First-principles data

- beta-tin (space group I4_1/amd, #141), P = 4.5 GPa: r2SCAN density of states within about 0.2 eV of the Fermi level 0.411 states/eV per atom, mean Fermi velocity 13.87 10⁵ m/s
- RuCu2Al (space group Fm-3m): PW91 density of states within about 0.2 eV of the Fermi level 0.625 states/eV per atom, mean Fermi velocity 3.757 10⁵ m/s, elastic constant C11 158.7 GPa, elastic constant C12 174.0 GPa, elastic constant C44 95.83 GPa
- hexagonal BaAu2 (space group P6/mmm, #191), (10-10)-plane biaxial strain: +1%: r2SCAN density of states within about 0.2 eV of the Fermi level 0.320 states/eV per atom, mean Fermi velocity 6.230 10⁵ m/s, Drude plasma energy (mean over directions) 4.171 eV, resistivity times mean free path, ρλ (mean over directions) 24.28 10⁻¹⁶ Ω m², energy relative to the unstrained cell 0.962 meV/atom, mean in-plane stress, positive in tension 0.557 GPa
- Y2C (space group R-3m), +3% uniaxial strain along [0001], other dimensions held: LDA density of states within about 0.2 eV of the Fermi level 0.928 states/eV per atom, mean Fermi velocity 2.423 10⁵ m/s
- Mo (space group Im-3m), at 15 GPa: r2SCAN density of states within about 0.2 eV of the Fermi level 0.556 states/eV per atom, mean Fermi velocity 8.657 10⁵ m/s, Drude plasma energy (mean over directions) 9.223 eV, resistivity times mean free path, ρλ (mean over directions) 5.805 10⁻¹⁶ Ω m²; vs measured: Mo (Im-3m): product of resistivity and mean free path 6.2 10⁻¹⁶ Ω m² (film, 295 K, by Fuchs' model, Fuchs-Sondheimer fit of resistivity against thickness); Mo (Im-3m) at ambient pressure: plasma energy 5.78 eV (from infrared Drude fit, optical)
- CaAl2Si2 (space group P-3m1), on the lattice of SrAl2Si2: LDA density of states within about 0.2 eV of the Fermi level 0.128 states/eV per atom
- trigonal HfWCN (space group P3m1, #156): r2SCAN density of states within about 0.2 eV of the Fermi level 0.372 states/eV per atom, mean Fermi velocity 3.618 10⁵ m/s, Drude plasma energy (mean over directions) 3.650 eV, Drude plasma energy (in the basal plane) 4.383 eV, Drude plasma energy (along c) 1.242 eV, resistivity times mean free path, ρλ (mean over directions) 15.53 10⁻¹⁶ Ω m²
- trigonal AgIn (space group P-3m1, #164): r2SCAN density of states within about 0.2 eV of the Fermi level 0.320 states/eV per atom, mean Fermi velocity 10.81 10⁵ m/s
- alpha-tungsten monoboride (space group I4_1/amd, #141): r2SCAN density of states within about 0.2 eV of the Fermi level 0.287 states/eV per atom
- WC-type molybdenum phosphide, uniaxial ε_[0001] = +1.6%, ε_⊥ = 0: r2SCAN density of states within about 0.2 eV of the Fermi level 0.370 states/eV per atom, mean Fermi velocity 6.423 10⁵ m/s, energy relative to the unstrained cell 5.847 meV/atom, uniaxial stress, positive in tension 7.943 GPa
- tetragonal diplatinum silicide (Pt2Si) (space group I4/mmm, #139), P = 4 GPa: PBE density of states within about 0.2 eV of the Fermi level 0.248 states/eV per atom, mean Fermi velocity 10.55 10⁵ m/s
- Ir2CuAl (space group P3m1): PW91 density of states within about 0.2 eV of the Fermi level 0.804 states/eV per atom, mean Fermi velocity 2.870 10⁵ m/s
- hexagonal LaAuGe (space group P6_3mc, #186), (0001)-plane biaxial strain: -0.75%: r2SCAN (remark: doubtful) density of states within about 0.2 eV of the Fermi level 0.241 states/eV per atom
- tetragonal TiPdSi (space group P4/nmm, #129): r2SCAN density of states within about 0.2 eV of the Fermi level 0.666 states/eV per atom, Drude plasma energy (mean over directions) 5.098 eV, Drude plasma energy (in the basal plane) 5.878 eV, Drude plasma energy (along c) 2.976 eV, resistivity times mean free path, ρλ (mean over directions) 9.756 10⁻¹⁶ Ω m², resistivity times mean free path, ρλ (in the basal plane) 7.572 10⁻¹⁶ Ω m²
- hexagonal nickel trialuminide (NiAl3) (space group P-6m2, #187), in the unit cell of AgAl3: vdW-DF2 (remark: doubtful) density of states within about 0.2 eV of the Fermi level 0.673 states/eV per atom, mean Fermi velocity 5.801 10⁵ m/s
- trigonal AgCuIn2 (space group P-3m1, #164): PBE density of states within about 0.2 eV of the Fermi level 0.425 states/eV per atom, mean Fermi velocity 10.44 10⁵ m/s